* Mg2Cd2SSeTe2 (#25): r2SCAN mass per unit volume 4.450 g/cc, average distance from each atom to its closest neighbor 2.612 Å, cell parameter a 4.396 Å, cell length b 8.840 Å, cell parameter along the c axis 6.142 Å, mean bond length between the Mg site and its 4 nearest neighbours 2.657 Å
* δ-Al3Pd2 (P-3m1): PBEsol V/N 15.8 Å^3/atom
* MnPdCo2 (#99), under uniaxial strain of +1.5% in the [001] direction: PBE cell parameter a 2.768 Å, cell parameter along the c axis 13.29 Å, mass per unit volume 9.102 g/cc, average distance from each atom to its closest neighbor 2.521 Å, shortest Co–neighbor distance in the first coordination shell 2.418 Å, largest Co–ligand distance in the first coordination shell 2.970 Å
* HfZrCu2Si4 (#99), -1% biaxial strain parallel to (001): PBE strain along the (001) plane normal 0.980 %
* Ge3Si3N8 (Imm2): LDA calculated VBM–CBM gap 1.93 eV
* Rb3K3Ag2O2 (P-4m2): PBE mass per unit volume 3.037 g/cc, average distance from each atom to its closest neighbor 2.975 Å, cell parameter a 5.544 Å, cell parameter along the c axis 11.06 Å, mean bond length between the Ag site and its 12 nearest neighbours 3.917 Å
* 4H-elemental silicon (#194): PBE V/N 20.4 Å^3/atom [measured: Si (Fd-3m): volume 20.02 Å³/atom (diffraction)]
* FePtNi6 (#123), shear strain of +3.38% between the [100] and [001] directions: r2SCAN mean density of states in a window of roughly ±0.2 eV centred on E_F 0.960 states/eV per atom, spin polarization P close to the Fermi level -66.90 %, largest atomic spin magnetic moment 3.096 μB
* Tm2Er7V10Ge10 (Immm): PBE formation energy from the elements -0.48 eV atom⁻¹
* nickel phosphorus triselenide (NiPSe3) (#146), -1.5% biaxial strain parallel to (0001): r2SCAN+rVV10 calculated VBM–CBM gap 1.21 eV [measured: unstrained NiPSe3 (C2/m): optical gap 1.2 eV]
* ordered AlP0.5As0.5 (#160), under uniaxial strain of +1.5% in the [0001] direction: PBE+D3(BJ) hole eff. mass (directional harmonic avg.) 0.272 m_0
* BaSr2Ti3O9 (P4/mmm), +3% uniaxial strain along [110]: PBEsol mean ε_trans -0.659 %